Calculated properties

In the lab, TeO2 (P41212) shows an optical gap of 3.75 eV (α). According to RS-DDH, paratellurite (tellurium(IV) oxide) has a theoretical largest eigenvalue gap in the neighborhood of the Fermi level of 4.604 eV and a theoretical HOMO-LUMO gap of 4.604 eV.
At the HSE06 level, an Ir atom occupying a Nb lattice site in monoclinic Sr₂NbN₃ in C2/c, no. 15 (site fraction 1/4) shows a theoretical largest eigenvalue gap in the neighborhood of the Fermi level of 1.624 eV and a theoretical HOMO-LUMO gap of 1.624 eV.
At the PBE0 level, rhombohedral Al₆C₃N₂ in R-3m, no. 166 (remark: doubtful) shows a theoretical largest eigenvalue gap in the neighborhood of the Fermi level of 1.154 eV.
According to r2SCANh, a Rb atom occupying a Cs lattice site in monoclinic Cs₂ZnPo₂ in C2/c, no. 15 (site fraction 1/12) has a theoretical largest eigenvalue gap in the neighborhood of the Fermi level of 2.258 eV and a theoretical HOMO-LUMO gap of 2.258 eV.
In experiments on undoped SrTiO3 (Pm-3m), the band gap is 3.2 eV (bulk). At the HSE06 level, Ce substituting for Sr in cubic SrTiO3 in Pm-3m (12.5% Ce) (remark: doubtful) shows a theoretical largest eigenvalue gap in the neighborhood of the Fermi level of 2.229 eV and a total magnetization of the cell of 1.948 μ_B.
At the HSE06 level, a Br atom occupying a S lattice site in cubic HgZn₃S₄ in P-43m, no. 215 (site fraction 1/16) shows a theoretical largest eigenvalue gap in the neighborhood of the Fermi level of 2.219 eV and a theoretical HOMO-LUMO gap of 0.000 eV.
According to r2SCAN, Ti substituting for Sc (site 2 of 3) in Sc3InAl2N6 in Pm (1 in 6) has a theoretical largest eigenvalue gap in the neighborhood of the Fermi level of 1.177 eV and a theoretical HOMO-LUMO gap of 0.000 eV.
At the EV93 level, In substituting for Pb (site 1 of 3) in Pb3Sn3Se2Te4 in Cm (1 in 9) shows a theoretical largest eigenvalue gap in the neighborhood of the Fermi level of 0.387 eV and a theoretical HOMO-LUMO gap of 0.000 eV.
At the HSE06 level, tetragonal CaPdBN in P4/nmm, no. 129 shows a theoretical largest eigenvalue gap in the neighborhood of the Fermi level of 0.561 eV and a theoretical HOMO-LUMO gap of 0.561 eV.
According to HSE06+D3(BJ), a Te atom occupying an I lattice site in triclinic HfBr₂I₂ in P-1, no. 2 (site fraction 1/12) has a theoretical largest eigenvalue gap in the neighborhood of the Fermi level of 1.637 eV, a theoretical HOMO-LUMO gap of 1.406 eV, a total magnetization of the cell of 1 μ_B and a maximum site-projected spin moment of 0.539 μ_B.
According to HSE06, the neutral Al vacancy (site 4 of 4) in monoclinic YSc₃Al₄N₈ in Cm, no. 8 (cell size N_atoms = 48) has a theoretical largest eigenvalue gap in the neighborhood of the Fermi level of 1.603 eV and a theoretical HOMO-LUMO gap of 0.000 eV.
According to r2SCAN+D3(BJ)-ATM, monoclinic CdZn₂S₃ in Cm, no. 8 has a theoretical largest eigenvalue gap in the neighborhood of the Fermi level of 2.176 eV and a theoretical HOMO-LUMO gap of 2.176 eV.
In experiments on undoped GeO2 (hexagonal, quartz type, P3121), the band gap is 6.6 eV. According to DD-r2SCANH, a Mn atom occupying a Ge lattice site in hexagonal germanium(IV) oxide (site fraction 1/9) has a theoretical largest eigenvalue gap in the neighborhood of the Fermi level of 5.220 eV, a theoretical HOMO-LUMO gap of 5.220 eV, a total magnetization of the cell of 3 μ_B and a maximum site-projected spin moment of 2.623 μ_B.
At the LDA level, ZnGa4As4S in R3m shows a theoretical largest eigenvalue gap in the neighborhood of the Fermi level of 0.399 eV and a theoretical HOMO-LUMO gap of 0.399 eV.
At the HSE06+D3(BJ) level, As substituting for Te (site 1 of 2) in W3S4Te2 in Cm (1 in 6) shows a theoretical largest eigenvalue gap in the neighborhood of the Fermi level of 1.182 eV and a theoretical HOMO-LUMO gap of 0.000 eV.
Experimentally, undoped SiC (15R, R3m) has a band gap of 3.0 eV (indirect). According to HSE06, a Mn atom occupying a Si lattice site (site 2 of 5) in 15R-carborundum in R3m, no. 160 (site fraction 1/20) (remark: doubtful) has a theoretical largest eigenvalue gap in the neighborhood of the Fermi level of 0.409 eV.
According to HSE06@PBE, the neutral O vacancy (next to 1 Al and 2 Ga) in triclinic In₂GaAlO₆ in P1, no. 1 (cell size N_atoms = 30) has a theoretical largest eigenvalue gap in the neighborhood of the Fermi level of 2.900 eV and a theoretical HOMO-LUMO gap of 2.900 eV.
According to LDA, a Sb atom occupying a P lattice site in trigonal GaAl₃PAs₃ in P3m1, no. 156 (site fraction 1/4) has a theoretical largest eigenvalue gap in the neighborhood of the Fermi level of 0.941 eV and a theoretical HOMO-LUMO gap of 0.941 eV.
According to HSE06+D3(BJ), P substituting for N in CuH6N2Br in C2/c (1 in 12) has a theoretical largest eigenvalue gap in the neighborhood of the Fermi level of 3.637 eV and a theoretical HOMO-LUMO gap of 3.637 eV.
At the r2SCAN+D3(BJ)-ATM level, neutral O in an interstitial position in orthorhombic YScIn₂N₄ in Cmmm, no. 65 (cell size N_atoms = 32) shows a theoretical largest eigenvalue gap in the neighborhood of the Fermi level of 0.910 eV and a theoretical HOMO-LUMO gap of 0.910 eV.
According to HSE06, tetragonal Sr₂H₂BrI in P4mm, no. 99 has a theoretical largest eigenvalue gap in the neighborhood of the Fermi level of 4.459 eV and a theoretical HOMO-LUMO gap of 4.459 eV.
At the PBEsol+D3(BJ) level, tetragonal InAlPAs in P-4m2, no. 115 shows a theoretical largest eigenvalue gap in the neighborhood of the Fermi level of 1.082 eV and a theoretical HOMO-LUMO gap of 1.082 eV.
When Ge2SSe (alloy, Pnma) is measured, the band gap is 1.28 eV (optical absorption). At the HSE06 level, monoclinic Ge₂SSe in Cm, no. 8 shows a theoretical largest eigenvalue gap in the neighborhood of the Fermi level of 0.452 eV and a theoretical HOMO-LUMO gap of 0.452 eV.
At the HSE06 level, a N atom occupying an O lattice site in monoclinic Rb₂IrO₂F₄ in C2/m, no. 12 (site fraction 1/8) (remark: doubtful) shows a theoretical largest eigenvalue gap in the neighborhood of the Fermi level of 1.756 eV.
At the evGW0@r2SCAN level, a Pt atom occupying a Ge lattice site in ilmenite-type zinc metagermanate (site fraction 1/8) shows a theoretical largest eigenvalue gap in the neighborhood of the Fermi level of 4.045 eV and a theoretical HOMO-LUMO gap of 4.045 eV.
Experiment gives undoped Sc2S3 (Fddd) a band gap of 2.8 eV. At the DD-r2SCANH level, a Te atom occupying a S lattice site (site 1 of 2) in orthorhombic Sc₂S₃ (discandium trisulfide) in Fddd, no. 70 (site fraction 1/24) shows a theoretical largest eigenvalue gap in the neighborhood of the Fermi level of 1.854 eV and a theoretical HOMO-LUMO gap of 1.854 eV.
At the r2SCAN+rVV10 level, a neutral Se vacancy (site 3 of 7) in Hf3SnSSe7 in P3m1 (36-atom cell) (remark: doubtful: the moment doesn't fit the electron count, so bands are partly filled on this k-mesh) shows a theoretical largest eigenvalue gap in the neighborhood of the Fermi level of 0.391 eV and a theoretical HOMO-LUMO gap of 0.000 eV.
According to r2SCAN, neutral Ni on the Cl site in trigonal KNiRhCl₆ in P312, no. 149 (cell size N_atoms = 27) (remark: doubtful) has a theoretical largest eigenvalue gap in the neighborhood of the Fermi level of 0.673 eV.
According to r2SCAN, monoclinic CdSnPSb in Cc, no. 9 has a theoretical largest eigenvalue gap in the neighborhood of the Fermi level of 0.240 eV and a theoretical HOMO-LUMO gap of 0.240 eV.
According to HSE06, the neutral Pb vacancy (site 1 of 2) in monoclinic Pb₆Se₅Te in C2/m, no. 12 (cell size N_atoms = 36) has a theoretical largest eigenvalue gap in the neighborhood of the Fermi level of 1.006 eV and a theoretical HOMO-LUMO gap of 0.000 eV.
When MgWO4 (P2/c) is measured, the band gap is 4.06 eV (wolframite, direct, optical absorption). According to r2SCAN+D3(BJ)-ATM, huanzalaite (magnesium wolframate) has a theoretical largest eigenvalue gap in the neighborhood of the Fermi level of 3.900 eV and a theoretical HOMO-LUMO gap of 3.900 eV.
According to LDA, monoclinic HgCN₂ (mercuric cyanamide) in P2₁/c, no. 14 has a theoretical largest eigenvalue gap in the neighborhood of the Fermi level of 2.098 eV and a theoretical HOMO-LUMO gap of 2.098 eV.